{"compound": "InCdPS", "space_group": "R3m, rhombohedral", "system": "uniaxial strain ∥ [0001]: +2.4%", "method": "r²SCAN", "volume per atom [Å³ per atom]": 25.9}
{"compound": "EuGe2", "space_group": "I4/mmm, tetragonal", "method": "HSE12s", "volume per atom [Å³ per atom]": 28.6}
{"compound": "Pb2SnSe3", "space_group": "P-3m1, trigonal", "method": "HSE06", "volume per atom [Å³ per atom]": 28.7}
{"compound": "MoLaN3", "space_group": "Cmcm, orthorhombic", "method": "AM05", "volume per atom [Å³ per atom]": 14.8}
{"compound": "KTlI2", "space_group": "R3m", "method": "PET-OMat-S (machine-learned potential)", "volume per atom [Å³ per atom]": 46.3}
{"compound": "Ba2Cu2STe2", "space_group": "C2/m", "method": "PET-OMAD-S (machine-learned potential)", "volume per atom [Å³ per atom]": 26.7}
{"compound": "AlAgSeTe", "space_group": "Cc, monoclinic", "method": "rev-vdW-DF2", "volume per atom [Å³ per atom]": 28.0}
{"compound": "B6P2AsSb3", "space_group": "P3m1, trigonal", "system": "-2.4% biaxial strain parallel to (10-10)", "method": "optPBE-vdW", "volume per atom [Å³ per atom]": 15.0}
{"compound": "AuK2Br2Cl2", "space_group": "Cmmm, orthorhombic", "method": "r²SCAN+D4+SOC", "volume per atom [Å³ per atom]": 30.9}
{"compound": "Ca3Mg", "space_group": "Pm-3m", "method": "r²SCAN", "volume per atom [Å³ per atom]": 36.9}
{"compound": "Cu3AsTe4", "space_group": "I-42m, tetragonal", "system": "uniaxial strain ∥ [100]: -2%", "method": "GGA-PBEsol", "volume per atom [Å³ per atom]": 25.7}
{"compound": "AlLuSi2O7", "space_group": "C2, monoclinic", "method": "GGA-PBEsol", "volume per atom [Å³ per atom]": 10.8}
{"compound": "CaMgSe2", "space_group": "R3m, rhombohedral", "method": "GAM", "volume per atom [Å³ per atom]": 32.0}
{"compound": "orthorhombic B19 NiTi", "expt.": "NiTi (P21/m): volume = 13.73 Å³/atom (diffraction)", "method": "HSE06", "volume per atom [Å³ per atom]": 13.4}
{"compound": "Ni2RuW", "space_group": "P4/mmm, tetragonal", "method": "PET-OMat-S (machine-learned potential)", "volume per atom [Å³ per atom]": 12.8}
{"compound": "NO2", "space_group": "P-1, triclinic", "system": "P = 4 GPa", "expt.": "NO2 (P21/c) at ambient pressure: volume = 13.54 Å³/atom (228 K, diffraction)", "method": "optPBE-vdW", "volume per atom [Å³ per atom]": 11.1}
{"compound": "Ba2BiSbO6", "space_group": "C2/m", "system": "+3% uniaxial strain along [100]", "expt.": "unstrained Ba2BiSbO6 (C2/m): volume = 15.54 Å³/atom (diffraction)", "method": "rVV10", "volume per atom [Å³ per atom]": 16.5}
{"compound": "Au2RbCs3P2", "space_group": "Pm, monoclinic", "method": "MS-PBEl", "volume per atom [Å³ per atom]": 36.5}
{"compound": "HfSnO4", "space_group": "C2/c", "system": "+1.5% biaxial strain in the (100) plane", "method": "GGA-PBEsol", "volume per atom [Å³ per atom]": 11.5}
{"compound": "In2Ag3Ni", "space_group": "P2/m, monoclinic", "method": "GGA-PBEsol", "volume per atom [Å³ per atom]": 17.1}
{"compound": "MgSr2As2", "space_group": "Cmc2_1, orthorhombic", "method": "GGA-PBEsol", "volume per atom [Å³ per atom]": 28.0}
{"compound": "Cd3ZnSTe3", "space_group": "Amm2", "method": "HSE06", "volume per atom [Å³ per atom]": 31.1}
{"compound": "RbCsSiH6", "space_group": "F-43m, cubic", "method": "LDA", "volume per atom [Å³ per atom]": 14.3}
{"compound": "RuLaSr2O6", "space_group": "R-3, rhombohedral", "method": "MACE-MPA-0 (machine-learned potential)", "remark": "not the ground state", "volume per atom [Å³ per atom]": 15.1}
{"compound": "Mg3Ca", "space_group": "Fm-3m", "method": "PET-OMAD-S (machine-learned potential)", "volume per atom [Å³ per atom]": 25.3}
{"compound": "Sn2SeTe", "space_group": "R-3m", "method": "LDA", "volume per atom [Å³ per atom]": 28.0}
{"compound": "SrAs2", "space_group": "P2_1/m, monoclinic", "method": "r²SCAN", "volume per atom [Å³ per atom]": 26.0}
{"compound": "PNO", "space_group": "I212121", "method": "MACE-MPA-0 (machine-learned potential)", "volume per atom [Å³ per atom]": 13.2}
{"compound": "ordered Sn0.5Si0.5", "space_group": "Cm, monoclinic", "method": "HISS", "volume per atom [Å³ per atom]": 26.4}
{"compound": "GaAlY2O6", "space_group": "P2_1/c, monoclinic", "method": "HISS", "volume per atom [Å³ per atom]": 10.4}
{"compound": "1T-MnSe2", "expt.": "MnSe2 (Pa-3): volume = 22.02 Å³/atom (diffraction)", "method": "rVV10", "volume per atom [Å³ per atom]": 21.1}
{"compound": "RuTi3", "space_group": "Fm-3m, cubic", "method": "BEEF-vdW", "volume per atom [Å³ per atom]": 15.8}